tetragonal magnesium orthotitanate, -3% equibiaxial strain in (001) by DFT-r2SCAN → calculated Eg^dir 4.043 eV
ScCuTe₂ [P3m1, No. 156] by DFT-PBE → calculated Eg^dir 0.735 eV
ScGe₂SbTe₅ [P3m1, No. 156] by HSEsol → calculated Eg^dir 0.665 eV
RbCdF3 [Pm-3m] by GW (G₀W₀@PBE) → calculated Eg^dir 7.389 eV
MgZn₃S₂Se₂ [P3m1, No. 156], uniaxially strained by +3% along [11̄00] by PBE0@PBE → calculated Eg^dir 3.272 eV
Hf₃SnO₈ [I4̄2m, No. 121] by HSE06@PBE → calculated Eg^dir 5.351 eV
GaAl₂N₃ [P3m1, No. 156], -2% equibiaxial strain in (0001) by PBE0@PBE → calculated Eg^dir 4.814 eV; vs lab value: GaAl2N3 (alloy, P63mc): band gap 4.87 eV (film, optical transmittance and reflectance)
SiGe [P-6m2], at 1 GPa by DFT-HSE06 → calculated Eg^dir 0.867 eV
Hf2ZrS5Se [P3m1], +0.75% biaxial strain in the (0001) plane by r²SCAN+D3(BJ) → calculated Eg^dir 1.421 eV
rutile titanium dioxide [P4₂/mnm, No. 136], under an applied pressure of 2.5 GPa by DFT-PBEsol → calculated Eg^dir 1.808 eV; vs lab value: TiO2 (rutile, P42/mnm) at ambient pressure: smallest direct gap 3.2 eV
hexagonal InGaO₃, +2% equibiaxial strain in (0001) by HSE06@PBE → calculated Eg^dir 3.204 eV; vs lab value: unstrained InGaO3 (β-Ga2O3 type, C2/m): band gap 3.3 eV (approximate)
Sn₃S₄Se₂ [P3m1, No. 156] by DFT (LDA) → calculated Eg^dir 1.017 eV